ordered PbZr0.5Ti0.5O3 in R3m, under biaxial strain of +0.5% in the (0001) plane; DFT (PBE); atomic volume: 14.0 Å³/atom
PtNi in Pm-3m, P = 1.5 GPa; DFT (PBE); atomic volume: 13.2 Å³/atom
corundum-type dititanium trioxide, -1% uniaxial strain parallel to [11-20]; PET-OMat-S (machine-learned potential); atomic volume: 10.6 Å³/atom [expt.: unstrained Ti2O3 (R-3c): volume = 10.44 Å³/atom (diffraction)]
Bi2NdLa in R-3m, under biaxial strain of +3% in the (0001) plane; DFT (PBE); atomic volume: 37.0 Å³/atom
Hg6STe5 in P-4m2; Stillinger-Weber (force field); atomic volume: 32.1 Å³/atom
MoNbN2 in P-3m1; DFT (PBEsol); atomic volume: 10.2 Å³/atom
Ba2F3Cl in R3m; DFT (PBEsol); atomic volume: 23.5 Å³/atom
AlZnC in F-43m; r2SCAN+SOC; atomic volume: 12.1 Å³/atom
SnPb3Se4 in Cmmm, -0.75% biaxial strain in the (001) plane; DFT (PBE); atomic volume: 29.1 Å³/atom
AlCoMoTi in Pmmm, under biaxial strain of +1.5% in the (010) plane; WC; atomic volume: 13.9 Å³/atom
CrNb4N5 in I4/mmm; r2SCAN meta-GGA (remark: not the ground state); atomic volume: 10.4 Å³/atom
Zn2STe in P3m1, P3m1 order with 25% unlike pairs; DFT-LDA; atomic volume: 22.9 Å³/atom
ScAsO4 (scandium orthoarsenate) in I-4; SevenNet-l3i5+D3(BJ) (machine-learned potential); atomic volume: 22.4 Å³/atom
K2TaNbO6 in Pm; DFT (PBEsol); atomic volume: 12.7 Å³/atom
wurtzite magnesium monoxide in P6_3mc; PET-OMat-S (machine-learned potential); atomic volume: 12.2 Å³/atom [expt.: MgO (Fm-3m): volume = 9.34 Å³/atom (diffraction)]
Sn5MgO6 in Cm, P = 5 GPa; MACE-MPA-0+D3(BJ) (machine-learned potential); atomic volume: 16.1 Å³/atom